Computed values

compound; symmetry; system; theory; result; measured
Cr2 Mo4 Ta3; P-3m1, no. 164; -; r²SCAN; "density 12.31 g/cm³; mean distance to the nearest neighbour 2.667 Å; lattice constant a 4.448 Å; lattice constant c 8.115 Å; mean distance from the Cr site to its 14 nearest neighbours 2.895 Å"; -
Mn1 O4 V1; Pmc2₁, no. 26; -; CHGNet 0.3.0 (machine-learned potential); lowest optical phonon at the zone centre (negative if imaginary) -109.6 cm⁻¹; -
ordered Hg₀.₅Zn₀.₅S; R3m, no. 160; -; PET-OMAD-S (machine-learned potential); lowest optical phonon at the zone centre (negative if imaginary) 39.96 cm⁻¹; -
C₂H₅Cl; P2₁/c, no. 14; -; r2SCAN+D3(BJ); volume 10.2 Å³/atom; volume 11.05 Å³/atom (120 K, diffraction)
WMo3S6Se2; Imm2; at 2 GPa; r2SCAN+D3(BJ); "lattice constant a 3.186 Å; lattice constant b 24.43 Å; lattice constant c 5.512 Å; density 6.362 g/cm³; mean distance to the nearest neighbour 2.414 Å; shortest distance from Se to its first shell of neighbours 2.510 Å"; -
Co1 Fe1 Ge1 Ti1; F-43m, no. 216; keeping the CrFeCoGe lattice; r2SCAN+rVV10; net magnetic moment 0.25 μB/atom; -
Al1 C2 W2 Zr1; P6₃/mmc, no. 194; -; r²SCAN; volume 13.1 Å³/atom; -
Al1 Ni5 Re1; P4/mmm, no. 123; keeping the MnNi₅Al lattice; PBEsol+DMFT; "largest lasting moment of a d shell in the paramagnet 0.089 μB; largest instantaneous moment of a d shell 1.055 μB; mass enhancement of the quasiparticles 1.214"; -